Calculated properties

tetragonal CsGeN (P4/nmm) was studied in HSE06 hybrid DFT, where its computed band gap Eg equals 3.35 eV.
monoclinic C₁₀H₄F₃NO₂S (P2₁/c) (external pressure of 2 GPa) was studied in rVV10, where its volume equals 9.9 Å³/atom. In the lab, C10H4F3NO2S (P21/c) at ambient pressure shows a volume of 11.35 Å³/atom (120 K, diffraction).
TaAu6Sb (P4/mmm) (on the lattice of TaPd6Sb) was studied in HSE06 hybrid DFT, where its computed band gap Eg equals 0.00 eV.
monoclinic Mo₄N₃ (C2/m) was studied in PET-MAD-S 1.6 (machine-learned potential) (remark: without LO-TO splitting), where its highest-frequency Γ mode without LO–TO splitting equals 564 cm^-1.
Within HSE06 hybrid DFT, wurtzite BP is found to have a volume of 11.5 Å³/atom. When BP (F-43m) is measured, the volume is 11.68 Å³/atom (diffraction).
Within DFT (PBEsol), tetragonal Au₄NiPt₅ (P4/mmm) (remark: doubtful) is found to have a spin polarization ratio near the Fermi energy of -17.35 %.
Within rev-vdW-DF2, rhombohedral W₂NbB₆ (R3̄m) is found to have an average DOS within approximately ±0.2 eV of the Fermi level of 0.335 states/eV per atom.
tetragonal Ti₅N₄ (I4/m) was studied in MACE-MPA-0 (machine-learned potential), where its volume equals 10.7 Å³/atom.